r2SCAN gives an ultrathin sheet of MoSe2 (molybdenum selenide) (remark: without LO-TO splitting) a highest optical phonon frequency at Γ of 353 cm^-1.

PBEsol gives W4FeNiB4 [C2/m] a cell volume per atom of 10.1 A^3/atom.

LDA gives delta-WN [P-6m2] a cell volume per atom of 10.0 A^3/atom. In the lab, it shows a volume of 10.23 Å³/atom (diffraction).

rev-vdW-DF2 predicts that MgGeO2 [P4mm] (at 6 GPa) has an effective mass of electrons of 0.59 m_e.

PBEsol gives CaPd2As2 (calcium palladium arsenide) [I4/mmm] (-4.5% (001) biaxial strain, out-of-plane dimension fixed) an average DOS within approximately ±0.2 eV of the Fermi level of 0.366 states/eV per atom, a strain energy of 55.92 meV/atom and a mean in-plane stress σ_∥ (positive = tensile) of -11.87 GPa.

PET-OMat-S (machine-learned potential) gives Fe2RuPd2Ni3 intermetallic [Pmm2] a ΔE_f of 0.05 eV/atom.

PET-OMAD-S (machine-learned potential) predicts that YIn2GaN4 (yttrium indium gallium nitride) [I4/mmm] has a ΔE_f of -0.39 eV/atom.

r2SCAN gives SnSiO4 [P321] (with the lattice vectors of GeSiO4) an average nearest-neighbor distance ⟨d_NN⟩ of 1.709 Å and a ⟨d⟩ from the Sn site to its 4 NNs of 1.898 Å.

PBE gives MgZn7O8 [R3m] a cell volume per atom of 12.3 A^3/atom.

PBE predicts that HfTiGe2 (hafnium titanium germanide) [Pmma] (-1.2% [001] uniaxial strain) has a cell volume per atom of 17.8 A^3/atom.

PBE gives TaZrCSi [R3m] a crystallographic density D_x of 8.575 g/cm3, an average nearest-neighbor distance ⟨d_NN⟩ of 2.356 Å, an a of 3.226 Å, a c-axis lattice parameter of 20.13 Å and a ⟨d⟩ from the Zr site to its 3 NNs of 2.293 Å.

optB86b-vdW gives galena (PbS) (+1.2% [001]/[110] shear strain) a frequency of the lowest Γ-point optical mode (negative values denote imaginary frequencies) of 79.25 cm^-1.

PBEsol+D3 gives InAlO3 (indium aluminum oxide) [R3] (-1.5% (0001) biaxial strain, out-of-plane dimension fixed) a calculated electronic band gap of 2.77 eV.

LDA predicts that Al3Y2BN6 [Cm] has a calculated electronic band gap of 2.06 eV.

PBEsol predicts that Ga2NAs [Cm] has a crystallographic density D_x of 5.805 g/cm3, an average nearest-neighbor distance ⟨d_NN⟩ of 2.085 Å, an a of 18.63 Å, a unit-cell parameter b of 3.568 Å, a c-axis lattice parameter of 5.897 Å and a β angle of the conventional unit cell of 90.20 deg.

PBE gives BaCd2Sb2 (barium cadmium antimonide) [P-3m1] (remark: doubtful) an average DOS within approximately ±0.2 eV of the Fermi level of 0.044 states/eV per atom.